First-principles data

Ca3ZrTi2O9 (P4/mmm) by rigid-ion Morse (force field) (remark: without LO-TO splitting) → highest zone-center phonon frequency 1118 cm⁻¹
Bi2TiAlO6 (I4/m) by DFT-LDA → lattice constant a 5.327 Å, lattice constant c 7.821 Å, density 8.810 g/cm³, mean distance to the nearest neighbour 2.017 Å, shortest distance from Ti to its first shell of neighbours 1.958 Å, longest distance from Ti to its first shell of neighbours 1.989 Å
Na2TaNbO6 (P4/mmm), +2.25% shear strain between [001] and [100] by PET-OMAD-S (machine-learned potential) → energy relative to the unstrained cell 1.398 meV/atom, shear stress 1.619 GPa
orthorhombic CoPt2NiAl4 (Amm2), (001) biaxial strain, ε = +4.5% by PET-OMat-S (machine-learned potential) → volume 14.0 Å³ per atom
W2Te3S, sheet, -1.5% biaxial strain in its plane by r2SCAN meta-GGA (remark: doubtful) → ionization potential 5.17 eV
trigonal SnSiGe2 (P3m1), (0001) biaxial strain, ε = +2% by DFT (PBE) → lattice constant a 4.242 Å, lattice constant c 6.854 Å, density 4.541 g/cm³, mean distance to the nearest neighbour 2.554 Å, shortest distance from Si to its first shell of neighbours 2.556 Å, longest distance from Si to its first shell of neighbours 2.640 Å
trigonal Si3C2Ge (P3m1) by PET-OMat-S (machine-learned potential) (remark: doubtful: it includes the strain energy of another functional's geometry) → formation energy 0.14 eV per atom
monoclinic BaSrHfTiO6 (Cm), +2% [001] uniaxial strain by DFT (PBE) → uniaxial stress, positive in tension 4.720 GPa
Ge2InSbTe5 (P3m1) by rVV10 → density of states within about 0.2 eV of the Fermi level 0.336 states/eV per atom
ZnSiS3 (R3c), -1% uniaxial strain along [0001] by RPBE → computed smallest direct gap 0.587 eV
cubic InN, (001) biaxial strain, ε = -1% by PBE+D3(BJ) → lowest optical phonon at the zone centre (negative if imaginary) 452.1 cm⁻¹
orthorhombic TaTiO4 (Cmmm), (100) biaxial strain, ε = -0.75% by DFT (PBE) → lattice constant a 6.696 Å, lattice constant b 6.763 Å, lattice constant c 3.000 Å, density 7.158 g/cm³, mean distance to the nearest neighbour 2.014 Å, shortest distance from Ta to its first shell of neighbours 2.010 Å
TiVP2S6, two-dimensional crystal, -1.6% in-plane biaxial strain by PET-OMat-S (machine-learned potential) → energy relative to the unstrained cell 4.259 meV/atom, mean in-plane stress, positive in tension -1.465 N/m
Sc4Ga3PN8 (Pm) by DFT (PBE) → formation energy -0.89 eV per atom
rhombohedral PbHgSe2 (R-3m) by DFT (PBE) (remark: doubtful: it includes the strain energy of another functional's geometry) → formation energy -0.27 eV per atom
monoclinic Ga4Al4N7P (Cm), (010) biaxial strain, ε = -1.2% by MACE-MPA-0+D3(BJ) (machine-learned potential) → energy relative to the unstrained cell 3.258 meV/atom, mean in-plane stress, positive in tension -3.654 GPa
rhombohedral Ti8C5 (R-3m) by revPBE → computed band gap 0.00 eV
SnSSe, two-dimensional crystal by PET-MAD-S 1.6 (machine-learned potential) → lowest optical phonon at the zone centre (negative if imaginary) -99.43 cm⁻¹
CuAu-I ordered GaInAs2 (P-4m2), +1% biaxial strain in (001), no Poisson relaxation by PET-OMat-S (machine-learned potential) → lowest optical phonon at the zone centre (negative if imaginary) 55.75 cm⁻¹
KCdSb (P4/nmm), -1% biaxial strain in the (001) plane by r2SCAN meta-GGA → energy relative to the unstrained cell 1.319 meV/atom, mean in-plane stress, positive in tension -0.581 GPa
orthorhombic Ba2NiGe2O7 (P21212) by r2SCAN meta-GGA → largest spin moment on one atom 1.690 μB
tetragonal Ag6InSi (P4/mmm), (001) biaxial strain, ε = +1.5% by r2SCAN meta-GGA → strain normal to the (001) plane -2.139 %
Heusler Co2FeGe by DFT (PBE) → volume 11.8 Å³ per atom
orthorhombic Al3PAs2 (Imm2), -2% [010] uniaxial strain by DFT (PBEsol) → computed band gap 1.19 eV
rhombohedral CoCu (R-3m) by DFT (PBE) → density of states within about 0.2 eV of the Fermi level 0.920 states/eV per atom, mean Fermi velocity 3.579 10⁵ m/s, spin polarisation near the Fermi level -62.85 %, largest spin moment on one atom 1.582 μB
tetragonal Ag2GaAlS4 (I-4), +2.4% biaxial strain in (001), no Poisson relaxation by PET-OMAD-S (machine-learned potential) (remark: without LO-TO splitting) → highest zone-center phonon frequency 395 cm⁻¹
hexagonal NiCuSn2 (P-6m2) by PET-OMat-S (machine-learned potential) → elastic constant C44 50.86 GPa
Pt (Fm-3m) by DFT (PBE) → elastic constant C44 65.57 GPa, Poisson's ratio (Hill average) 0.396, longitudinal speed of sound in a polycrystal 3.951 km/s, transverse speed of sound in a polycrystal 1.640 km/s, elastic Debye temperature 221.0 K [observed: C44 76.5 GPa (single crystal, 300 K), Poisson's ratio 0.39 (298 K), longitudinal speed of sound 3.96 km/s (polycrystal, 293 K), transverse speed of sound 1730 m/s, or 1.73 km/s (293 K), Debye temperature 240 K (fcc)]
MoW3S2Se6, two-dimensional crystal, +3% in-plane biaxial strain by Stillinger-Weber (force field) → energy relative to the unstrained cell 23.78 meV/atom, mean in-plane stress, positive in tension 3.889 N/m
monoclinic Hf3CN2 (P2/m), (100) biaxial strain, ε = +3% by r2SCAN meta-GGA → density of states within about 0.4 eV of the Fermi level 0.259 states/eV per atom, mean in-plane stress, positive in tension 15.88 GPa
chalcopyrite ZnSiAs2 (I-42d) by PBEsol+U → volume 21.1 Å³ per atom
trigonal Ru2Ir5Co5 (P3m1) by r2SCAN meta-GGA (remark: doubtful) → volume 12.9 Å³ per atom